First-principles data

Li2MgZnN2 (R3m), +1.5% shear strain between [11-20] and [1-100] by PBEsol → calculated direct gap E_g,dir 1.385 eV
ZnCd2MgS4 (R3m, rhombohedral) by r2SCAN → calculated direct gap E_g,dir 1.995 eV
strontium telluride (P6_3/mmc, hexagonal), at p = 1.5 GPa by TASK → calculated direct gap E_g,dir 3.441 eV; vs lab value: SrTe (Fm-3m) at ambient pressure: smallest direct gap 3.6 eV (optical spectroscopy)
Sn2ZnMgAs4 (I-4, tetragonal), +1% isotropic strain within the (100) plane by r2SCAN+D3(BJ)-ATM → calculated direct gap E_g,dir 0.588 eV
Sc2S2Se (R-3m, rhombohedral) by rVV10 → calculated direct gap E_g,dir 2.116 eV
InGaZnO4 (R3m), -3% uniaxial strain along [11-20] by AM05 → calculated direct gap E_g,dir 1.167 eV; vs lab value: unstrained InGaZnO4 (R-3m): band gap 3.27 eV (powder, optical gap)
Ga4InSb5 (R3m, rhombohedral), +2.4% isotropic strain within the (0001) plane by HSE06 → calculated direct gap E_g,dir 0.273 eV, strain energy 12.21 meV per atom, average of the two in-plane principal stresses (tension taken as positive) 2.534 GPa
AlSiCN (P3m1, trigonal), -2.4% [11-20] uniaxial strain by HSE06 → calculated direct gap E_g,dir 5.327 eV
AlGaSb2 (Pmm2, orthorhombic) by HSE06 → calculated direct gap E_g,dir 1.338 eV
gallium vanadate (Cmcm, orthorhombic) by HSE06 → calculated direct gap E_g,dir 4.985 eV, harmonic mean of the directional hole effective masses 1.731 mₑ, G_VRH 63.54 GPa, E_Hill 160.4 GPa, Hill-averaged Poisson ratio 0.262, longitudinal sound velocity v_l (polycrystalline) 6.665 km s⁻¹
ZnMgSeTe (R3m, rhombohedral) by r2SCAN+SOC → calculated direct gap E_g,dir 1.914 eV
beta-PtO2 (Pnnm), -1.5% uniaxial strain along [001] by LDA → calculated direct gap E_g,dir 0.690 eV
Lu4PbBaO8 (Amm2, orthorhombic), +3% isotropic strain within the (001) plane by HSE06 → calculated direct gap E_g,dir 4.159 eV
magnesium selenate (Cmcm, orthorhombic), using the MgMoO4 cell parameters by sX-LDA → calculated direct gap E_g,dir 4.973 eV
HgNaSbS4 (I-4, tetragonal), using the NaHgPS4 cell parameters by HSE06 → calculated direct gap E_g,dir 2.734 eV
anhydrite (calcium sulfate) (Cmcm, orthorhombic), -0.8% [100] uniaxial strain by TASK → calculated direct gap E_g,dir 8.927 eV
silicon (C2/m, monoclinic), +1.5% isotropic strain within the (001) plane by PBEsol (remark: doubtful: the gap is so narrow that the bands may be crossed or inverted) → calculated direct gap E_g,dir 0.196 eV; vs lab value: unstrained Si (Fd-3m): smallest direct gap 3.3 eV (approximate direct optical transition threshold)
BeK2O2 (I4/mmm, tetragonal) by GW (G0W0 from HSE06) → calculated direct gap E_g,dir 5.618 eV
HfSc2SrO6 (R-3, rhombohedral) by TM → calculated direct gap E_g,dir 4.552 eV
GaScN2 (Pmc2_1, orthorhombic), using the ScAlN2 cell parameters by DSH → calculated direct gap E_g,dir 2.942 eV
Mg2BaN2 (P-3m1, trigonal), at p = 9 GPa by HSE06 → calculated direct gap E_g,dir 2.186 eV
CdGeN2 (I-4m2) by HSE06 → calculated direct gap E_g,dir 1.954 eV, elastic stiffness constant C11 72.99 GPa, elastic stiffness constant C12 15.97 GPa, elastic stiffness constant C13 60.50 GPa, elastic stiffness constant C33 183.0 GPa, elastic stiffness constant C44 -29.49 GPa
TaNa3Se3S (Cm, monoclinic) by HSEsol → calculated direct gap E_g,dir 3.468 eV
PbBrI (R-3m) by HSE06+D3 → calculated direct gap E_g,dir 2.982 eV